With r²SCAN+rVV10, from the optical spectrum, we obtain for Li2Mg4Hf9N14 (space group C2/m) a free-carrier plasma energy of 2.27 eV. With DFT (r2SCAN), we obtain for LaRhIn2 (space group Cmcm) an atomic volume of 23 A^3/atom. In experiments on LaRhIn2 (Cmcm), the volume is 22.85 Å³/atom (diffraction). With DFT (r2SCAN), we obtain for FeLu2N3 (space group Immm) a total magnetic moment per atom of 0.0 μB per atom. With r²SCAN+D4, we obtain for alpha-LiNOSi a density of 2.79 g/cm3 and a formation energy with respect to competing phases of -13 meV per atom.